First-principles data

When SrCeN$_{2}$ (R-3m) is calculated with HSE, the net spin moment is 0.00 μB/atom.
We ran r2SCAN+rVV10 on MnCl$_{2}$ (Pmmn) and found that its net spin moment is 0.00 μB/atom.
We ran r²SCAN on WOsB$_{4}$ (P-6m2) and found that its net spin moment is 0.00 μB/atom.
We ran r²SCAN on CoBe3Al2 (R3m) and found that its net spin moment is 0.00 μB/atom.
We ran r2SCAN+rVV10 on HfMoS (P4/nmm) and found that its net spin moment is 0.00 μB/atom.
When ZrTe$_{3}$ (P2$_{1}$/m) is calculated with GGA-PBE, the net spin moment is 0.00 μB/atom.
When TiCd (P4/nmm) is calculated with GGA-PBE, the net spin moment is 0.00 μB/atom.
We ran r2SCAN+rVV10 on hexagonal WC (P-6m2) and found that its net spin moment is 0.00 μB/atom.
We ran r²SCAN on IrPbSn (F-43m) and found that its net spin moment is 0.00 μB/atom.
When Na$_{16}$W$_{5}$Mo$_{3}$O$_{32}$ (Cmm2) is calculated with r²SCAN, the net spin moment is 0.00 μB/atom.
When Mg$_{3}$BN$_{3}$ (P4/mmm) is calculated with r²SCAN, the net spin moment is 0.00 μB/atom.
We ran r²SCAN on CsLiY$_{2}$O$_{4}$ (P2/m) and found that its net spin moment is 0.00 μB/atom.
When MgSb$_{2}$Te$_{4}$ (C2/m) is calculated with r2SCAN+rVV10, the net spin moment is 0.00 μB/atom.
When CsLiWO$_{4}$ (Cc) is calculated with r²SCAN, the net spin moment is 0.00 μB/atom.
When LaGeSbO$_{6}$ (P312) is calculated with r²SCAN, the net spin moment is 0.00 μB/atom.
When NaLi$_{2}$Au (Fm-3m) is calculated with r²SCAN, the net spin moment is 0.00 μB/atom.
When EuMg$_{2}$Sb$_{2}$ (P-3m1) is calculated with r2SCAN+rVV10 (remark: the magnetic order is undecided), the net spin moment is 0.00 μB/atom. Experimentally, it has a saturation moment per atom of 1.4 μB (trigonal CaAl2Si2-type, single crystal, in a saturating field, 1.8 K, isothermal magnetization up to 5.5 T).
We ran GGA-PBE on La2Tl (I4/mmm) and found that its net spin moment is 0.00 μB/atom.
When Cs4Li3F7 (C2) is calculated with r²SCAN, the net spin moment is 0.00 μB/atom.
We ran r²SCAN on Ba2SrYPd4 (Pmm2) and found that its net spin moment is 0.00 μB/atom.
When DyPaO4 (P4/mmm) is calculated with r²SCAN (remark: 4f moments left out), the net spin moment is 0.00 μB/atom.
When CuThON (R3m) is calculated with r2SCAN+rVV10, the net spin moment is 0.00 μB/atom.
When Hg$_{2}$SO$_{4}$ (P2/c) is calculated with HSE06+D3, the net spin moment is 0.00 μB/atom.
When NbNi$_{3}$ (Pmmn) is calculated with r²SCAN, the net spin moment is 0.00 μB/atom.
When CaCu$_{5}$ (P6/mmm) is calculated with r²SCAN, the net spin moment is 0.00 μB/atom.
We ran r²SCAN on MgMoO$_{4}$·H$_{2}$O (Fddd) and found that its net spin moment is 0.00 μB/atom.
When YAgTe$_{2}$ (P3m1) is calculated with r²SCAN, the net spin moment is 0.00 μB/atom.
We ran r²SCAN on Ni6BC (Pmn21) and found that its net spin moment is 0.00 μB/atom.
We ran r²SCAN on ScWC$_{2}$ (R-3m) and found that its net spin moment is 0.00 μB/atom.
When MnICl (P3m1) is calculated with r2SCAN+rVV10, the net spin moment is 0.00 μB/atom.
When Ac$_{2}$Ti$_{2}$O$_{7}$ (Fd-3m) is calculated with r²SCAN, the net spin moment is 0.00 μB/atom.
We ran r2SCAN+rVV10 on Sc4O4SeS (Pmmn) and found that its net spin moment is 0.00 μB/atom.